formula & symmetry & case & theory & remark & result & measured \\
\hline
HfCrC2 & P4/mmm & - & PBEsol & not the ground state & bulk modulus 247 GPa & - \\
LaYTi2O6 & P4/mmm & - & SevenNet-0 (machine-learned potential) & - & atomic volume 12.1 Å³ per atom & - \\
Hg2Zn4Se3Te3 & P3m1 & - & PET-MAD-S 1.6 (machine-learned potential) & - & atomic volume 27.8 Å³ per atom & - \\
GeSi7 & P-43m & - & GFN1-xTB (tight binding) & - & atomic volume 22.3 Å³ per atom & - \\
TiHfCN & P4/mmm & +1% biaxial strain in the (001) plane & PBE & - & lowest Γ-point phonon frequency excluding acoustic modes (imaginary reported as negative) 215.4 cm⁻¹ & - \\
Sb4As3I3 & C2/m & +2% biaxial strain parallel to (001) & PBE+D3(BJ) & - & first-shell Sb bond distance (max.) 3.670 Å; strain component in the direction normal to (001) -2.325 % & - \\
rock-salt indium monoarsenide & - & - & GFN1-xTB (tight binding) & without LO-TO splitting & highest-frequency Γ mode without LO–TO splitting 208 cm⁻¹ & InAs (F-43m): highest zone-centre phonon 215 cm⁻¹ (polycrystal, far-infrared reflectivity) \\
CaFe2Si2O8 & P-3c1 & - & PBE+U & - & net magnetization 0.00 μB/atom & - \\
Cu4OCl2 & I4/mmm & at 9 GPa & PET-OMat-S (machine-learned potential) & - & atomic volume 13.6 Å³ per atom & - \\
GeC (germanium carbide) & P63/mmc & - & GFN1-xTB (tight binding) & doubtful: it relaxed to a cell whose proportions differ from the given one's by over 8% & lowest Γ-point phonon frequency excluding acoustic modes (imaginary reported as negative) 19.27 cm⁻¹ & - \\
HgZnSSe & P3m1 & - & r2SCAN & - & bulk modulus 61 GPa & - \\
Li2TaNbO6 & R-3 & - & mBJ & - & reciprocal of the direction-averaged inverse hole effective mass 2.314 m_e & - \\